Calculated properties

- arsenic triselenide (As2Se3), 2D form, uniaxial strain ε_xx = -2.4%, x ∥ shortest lattice vector: WC electron affinity (EA) 4.12 eV
- cubic barium titanate (space group #221), (110) biaxial strain, ε = -4.5%: SevenNet-0 (machine-learned potential) cell volume per atom 12.3 Å³ per atom [expt.: unstrained BaTiO3 (Pm-3m): volume = 13.61 Å³/atom (diffraction)]
- alpha-cristobalite SiO2 (space group P41212), -2% uniaxial strain along [110]: HSE06@PBE calculated E_g (direct) 7.367 eV [expt.: unstrained SiO2 (P42/mnm): optical gap = 8.75 eV (single crystal, 290 K, optical absorption threshold)]
- SrPbTi2O6 (space group #25): PBEsol G_VRH 71.72 GPa, Hill Young's modulus E_H 180.0 GPa, Hill-averaged Poisson ratio 0.255, isotropic aggregate V_P 5.718 km s⁻¹, speed of sound (shear waves, polycrystal) 3.280 km s⁻¹
- Ga2AlN3 (space group P63mc): GW (G₀W₀@PBEsol) calculated E_g (direct) 3.884 eV [expt.: Ga2AlN3 (alloy, P63mc): band gap = 4.09 eV (film, photoluminescence peak)]
- Co2Ag3Cu11 (space group P3m1), -2.4% uniaxial strain along [0001], other dimensions held: MACE-MPA-0 (machine-learned potential) total energy per atom referenced to zero strain 5.104 meV/atom, uniaxial normal stress (compression negative) -5.330 GPa
- tungsten disulfide (WS2) (space group #194), (0001) biaxial strain, ε = -1.2%: LDA total energy per atom referenced to zero strain 4.901 meV/atom, average in-plane normal stress (+ tensile, − compressive) -3.933 GPa
- MoS2, sheet, on the lattice of MoSe2: PBEsol mean nearest-neighbour distance 2.420 Å, height difference Δz between the highest and lowest atoms 3.037 Å, ⟨d_NN⟩ (S site, 3-fold coordination) 2.420 Å
- MgZn3SSe3 (space group #6), (001) biaxial strain, ε = +2%: LDA CBM effective mass 0.12 m_e
- MnFe2Pt4Ni5 (space group #47): PET-OMat-S (machine-learned potential) ΔH_f -0.22 eV/atom
- Pt2GeSi (space group #123): LDA cell volume per atom 15.0 Å³ per atom
- hexagonal WC (space group P-6m2), on the lattice of WN: LDA bulk modulus K 463 GPa [expt.: unstrained WC (WC type, P-6m2): bulk modulus = 384 GPa]
- cubic LaTiO3 (space group Pm-3m), +2.4% biaxial strain in the (001) plane: PBEsol cell volume per atom 12.3 Å³ per atom [expt.: unstrained LaTiO3 (Pm-3m): volume = 12.05 Å³/atom (diffraction)]
- InGa7Sb8 (space group #156): PET-MAD-S 1.6+D3(BJ) (machine-learned potential) ΔH_f -0.19 eV/atom
- gamma-Nb4N3, (110) biaxial strain, ε = +0.75%: PW91 D(E) averaged from about 0.2 eV below to about 0.2 eV above E_F 0.416 states/eV per atom
- CdZnC4N4S4 (space group #82), ε_[001] = +1.2%, uniaxial: PBEsol directional harmonic mean hole mass ⟨1/m_h*⟩⁻¹ 4.211 m_e, total energy per atom referenced to zero strain -0.063 meV/atom, uniaxial normal stress (compression negative) 0.022 GPa